Compound	Symmetry	System	Functional	Remark	Result	expt.
ordered W₀.₅Mo₀.₅N	Pmm2	+1.5% [100] uniaxial strain, lateral dimensions fixed	DFT (r2SCAN)	-	calculated VBM–CBM gap 0.00 eV	-
Hf₃Zr₂Si₄N	R3m	-	SevenNet-l3i5 (machine-learned potential)	doubtful: it relaxed to a cell whose proportions differ from the given one's by over 8%	lowest ω_opt(Γ) (< 0 if imaginary) 56.22 cm-1	-
LiCo₆B₄	P6̄m2	using the LiCo₆P₄ cell parameters	WC	doubtful: a control may not isolate what it is meant to, or may not be quite as described	magnetic moment per atom 0.42 μB/atom	-
ordered W₀.₂₅Mo₀.₇₅S₀.₅Se₁.₅	Cm	(100) biaxial strain, ε = -3%	r²SCAN+D3(BJ)	doubtful	m_e* 0.48 mₑ	-
chromium(III) oxide	R3̄c	external pressure of 7.5 GPa	DFT (PBE)	-	calculated smallest direct gap 1.638 eV	Cr2O3 (corundum, R-3c): smallest direct gap = 3.2 eV (film, 300 K, UV-Vis-IR absorption)
ordered Ge₀.₅Si₂.₅N₄	Pm	+3% [010] uniaxial strain, lateral dimensions fixed	PBE+D3	-	calculated smallest direct gap 3.713 eV	-
Sn3S2Se	I4/mmm	-	DFT (PBEsol)	-	calculated VBM–CBM gap 0.00 eV	-
cubic antiperovskite Na₃OCl	-	-	GW (G0W0@PBE)	-	calculated VBM–CBM gap 4.36 eV	-
CdIn₂SiO₆	I4/m	-	DFT-LDA	doubtful: the gap is so narrow that the bands may be inverted	m_e* 0.51 mₑ	-
wurtzite boron phosphide	-	-	CHGNet 0.3.0 (machine-learned potential)	-	mean atomic volume 11.7 Å³ per atom	BP (F-43m): volume = 11.77 Å³/atom (diffraction)
tin carbide	P3m1	-	DFT (PBE)	-	m_e* 0.07 mₑ	-
AgGaSeTe	-	nanosheet	hybrid DFT (HSE06)	-	calculated VBM–CBM gap 0.00 eV	-
AuF	Fm-3m	-	DFT (PBEsol)	-	DOS within ~0.2 eV of E_F 0.823 states/eV per atom; Fermi-surface average of v_F 2.635 10⁵ m/s	-
ordered CsTa₀.₅Nb₀.₅O₃	P4/mmm	-	hybrid DFT (HSE06)	-	calculated smallest direct gap 2.473 eV	-
Nb₅MoN₆	P6̄m2	(0001) biaxial strain, ε = -3%	DFT-LDA	-	mean atomic volume 9.8 Å³ per atom	-
YLuSi₂O₇	C2/m	(100) biaxial strain, ε = -1%	r²SCAN+rVV10	-	m_e* 0.50 mₑ	-
ordered Sn₀.₅Ge₀.₂₅Si₀.₂₅	P4̄m2	(001) biaxial strain, ε = -1%	DFT (PBEsol)	-	unit-cell parameter a 4.242 Å; c 6.098 Å; mass density 5.118 g cm⁻³; mean NN distance 2.604 Å; shortest center-to-vertex distance in the Sn coordination polyhedron 2.596 Å; first-shell Sn bond distance (max.) 2.628 Å	-
MnFePdNi₅	P4/mmm	(001) plane strained biaxially by -2.25%, remaining dimensions unchanged	PET-OMat-S (machine-learned potential)	-	E(ε) − E(0) 11.95 meV atom⁻¹; mean in-plane normal stress in the tension-positive convention -8.745 GPa	-
ordered Sr₀.₅Ca₀.₅TiO₃	P4/mmm	-	DFT (PBEsol)	-	mean atomic volume 11.6 Å³ per atom	-
HfZr2GeO8	P-4m2	-	DFT (r2SCAN)	-	m_e* 0.38 mₑ	-
NbZrO₄	P4/mmm	-	DFT (PBE)	-	DOS within ~0.2 eV of E_F 0.755 states/eV per atom	-
dhcp aluminum	-	-	revPBE+D3(BJ)	-	mean atomic volume 15.5 Å³ per atom	Al (Fm-3m): volume = 16.41 Å³/atom (diffraction)
ordered Ta₀.₅Nb₀.₅Ru	I4/mmm	-	LAK	-	mean atomic volume 16.5 Å³ per atom	-
BaAlSi	P6̄m2	-	PET-MAD-S 1.6 (machine-learned potential)	-	c44 36.56 GPa; Poisson's ratio (Voigt–Reuss–Hill average) 0.205; longitudinal sound velocity v_l (polycrystalline) 5.345 km/s; polycrystalline transverse sound velocity 3.254 km/s; Debye temperature from elastic constants 353.8 K	-
CoNi3Si8	Cmmm	+1.6% uniaxial strain along [010]	DFT (PBEsol)	-	first-shell Ni bond distance (max.) 2.342 Å; mean transverse strain ε_trans -0.566 %	-
WReTe₄	P6̄m2	external pressure of 4 GPa	DFT-LDA	-	mean atomic volume 22.3 Å³ per atom	-
Bi2CdS4	I-42d	-	PET-OMAD-S (machine-learned potential)	-	heat of formation -0.41 eV per atom	-
ordered Sn₀.₅Si₁.₅GeC	Pmm2	-	GFN1-xTB (tight binding)	-	bulk modulus B 116 GPa	-
ordered MgSn₀.₅Si₀.₅O₃	R3	(0001) biaxial strain, ε = +1.5%	DFT (PBE)	without LO-TO splitting	ω_max(Γ) 657 cm-1	-
silver chromium diselenide	R3m	(0001) biaxial strain, ε = +0.5%	CHGNet 0.3.0 (machine-learned potential)	-	E(ε) − E(0) 0.080 meV atom⁻¹; mean in-plane normal stress in the tension-positive convention 0.108 GPa	-
InSbSe₃	C2/m	-	r²SCAN+D3(BJ)	-	Se-site bond distance averaged over the first neighbor shell 2.836 Å	-
Fe4CoNi3	I4/mmm	-	DFT (PBE)	doubtful: it includes the strain energy of another functional's geometry	heat of formation -0.03 eV per atom	-